compound	symmetry	case	method	remark	result	measured
LuScAl2O6	P3m1, No. 156	-	SevenNet-l3i5 (machine-learned potential)	-	bulk modulus B 84 GPa	-
Al2BiLaO6	P4/mmm, No. 123	-	MACE-MPA-0 (machine-learned potential)	-	volume 11.1 Å³/atom	-
palladium silicide	P63/mmc, No. 194	at 6 GPa	PET-MAD-S 1.6 (machine-learned potential)	-	volume 13.6 Å³/atom	Pd2Si (P-62m) at ambient pressure: volume 13.94 Å³/atom (diffraction)
WTi3Se5Te3	P3m1	-	DFT-PBE	doubtful: it includes the strain energy of another functional's geometry	heat of formation -0.71 eV per atom	-
NbTi3C4	P-43m, No. 215	+1% strain applied along the [110] axis	DFT (LDA)	-	electronic density of states near the Fermi level (within about 0.2 eV) 0.410 states/eV per atom; energy difference ΔE with respect to the unstrained lattice 0.541 meV atom⁻¹; uniaxial tensile stress (negative in compression) 1.332 GPa	-
ZnGeH6	Imma, No. 74	-	PET-OMat-S (machine-learned potential)	-	bulk modulus B 27 GPa	-
HfO2	P42/nmc	+2% uniaxial strain along [001]	HSE06@PBE	-	calculated energy band gap 6.51 eV	unstrained HfO2 (phase not stated): band gap 5.8 eV (approximate value)
SnPbCd2S4	Cmmm, No. 65	-	r2SCAN+SOC	-	electronic density of states near the Fermi level (within about 0.2 eV) 0.146 states/eV per atom	-
NiPtMo2Si4	Pm, No. 6	lattice parameters set to Ti2PtNiSi4 values	DFT-PBEsol	-	⟨dNN⟩ 2.440 Å; mean distance between the molybdenum site and the 10 closest atoms 2.659 Å	-
Pb6Fe6Nb	P6/mmm, No. 191	-	DFT-PBEsol	-	electronic density of states near the Fermi level (within about 0.4 eV) 0.834 states/eV per atom; DOS spin polarization near EF -38.07 %; largest local spin magnetic moment μ_spin 2.444 μ_B	-
KTlCl2	P-3m1	on the lattice of KTlBr2	DFT-PBE	doubtful	orientationally averaged effective hole mass (harmonic average) 1.545 m_0	-
Zn2FePd	P4/mmm, No. 123	-	DFT-PBE	-	density 8.900 g/cm^3; ⟨dNN⟩ 2.633 Å; lattice parameter a 2.775 Å; cell parameter along the c axis 7.097 Å; mean distance between the iron site and the 14 closest atoms 2.798 Å	-